Simulation summary

crystal & space group & case & functional & remark & bulk elastic modulus [GPa] & measured \\
\hline
bct Sn & I4/mmm & - & revPBE & - & 44 & bulk modulus = 56.65 GPa (body-centered tetragonal, high-pressure phase, extrapolated to zero pressure, diamond anvil XRD) \\
barium fluorohydride (BaHF) & F$\bar{4}$3m & - & SevenNet-l3i5 (machine-learned potential) & - & 38 & - \\
AlTaCl$_{8}$ & P2 & - & PET-OMat-S+D3(BJ) (machine-learned potential) & - & 7 & - \\
indium mononitride (InN) & - & - & PW91 & - & 115 & bulk modulus = 139 GPa (wurtzite, from measured elastic constants) \\
Ge4SeSTe2 & P2/m & - & MACE-MPA-0 (machine-learned potential) & - & 56 & - \\
W$_{4}$Se$_{5}$Te$_{3}$ & Cm & - & PET-OMAD-S+D3(BJ) (machine-learned potential) & - & 70 & - \\
GaBPSb & Pmm2 & - & PET-OMAD-S (machine-learned potential) & doubtful: it relaxed to a cell whose proportions differ from the given one's by over 8% & 88 & - \\
LuPtBi & P4$_{2}$/mmc & - & SevenNet-0 (machine-learned potential) & - & 94 & - \\
niobium(III) nitride (NbN) & Fm$\bar{3}$m & - & GGA-PBE & - & 310 & bulk modulus = 319 GPa (on a polycrystal) \\
Hf$_{3}$ZrN$_{4}$ & I4/mmm & - & PET-OMat-S (machine-learned potential) & - & 251 & - \\
CuAl$_{3}$ & P$\bar{3}$m1 & - & EAM (force field) & - & 84 & - \\
SnGe$_{2}$SiO$_{8}$ & Pmmm & - & MACE-MPA-0+D3(BJ) (machine-learned potential) & - & 219 & - \\
WMoS$_{3}$O & P1 & - & CHGNet 0.3.0 (machine-learned potential) & - & 89 & - \\
indium(II) sulfide (InS) & P6$_{3}$/mmc & on the lattice of InSe & PBE+D3(BJ) & - & 12 & - \\
Al$_{5}$P$_{4}$Bi & I$\bar{4}$ & - & GGA-PBEsol & - & 76 & - \\
elemental barium (Ba) & Im$\bar{3}$m & - & PET-OMAD-S (machine-learned potential) & - & 7 & bulk modulus = 9.4 GPa (experimental value quoted from the phonon study of Mizuki et al. 1985) \\
Ti$_{3}$InN$_{4}$ & Pm$\bar{3}$m & - & r²SCAN & - & 259 & - \\
GeSSe & P3m1 & - & rev-vdW-DF2 & - & 39 & - \\
Ta$_{2}$Nb$_{3}$VN$_{6}$ & P3m1 & - & PET-MAD-S 1.6 (machine-learned potential) & - & 291 & - \\
InGa$_{2}$SbAs$_{2}$ & P3m1 & - & PET-OMAD-S (machine-learned potential) & - & 54 & - \\
Nowotny–Juza lithium zinc nitride & - & - & PBEsol+D3 & - & 105 & - \\
CdHg$_{2}$Se$_{3}$ & Cm & - & Stillinger-Weber (force field) & - & 52 & - \\
Cu2ScAlO4 & P-3m1 & - & GGA-PBEsol & doubtful & 160 & - \\
Ag2InGaTe4 & Aem2 & - & SevenNet-l3i5 (machine-learned potential) & - & 36 & - \\
HfNb$_{7}$N$_{8}$ & Pmmm & - & PET-OMAD-S (machine-learned potential) & - & 311 & - \\
Ti2V2WMo & C2/m & - & GGA-PBE & - & 178 & - \\
InAlN2 & P3m1 & - & optB88-vdW & - & 150 & - \\
LuIn$_{3}$ & Pm$\bar{3}$m & - & GGA-PBE & - & 53 & - \\
Cd$_{2}$Zn$_{2}$S$_{3}$Se & P3m1 & - & Stillinger-Weber (force field) & - & 74 & - \\
TaP$_{4}$ & P4/mmm & - & GGA-PBEsol & - & 137 & - \\
Ga$_{3}$PAs$_{2}$ & Imm2 & - & PET-OMat-S (machine-learned potential) & - & 64 & - \\
In$_{2}$GaAlAs$_{4}$ & Pmm2 & - & r2SCAN+D3(BJ) & - & 68 & - \\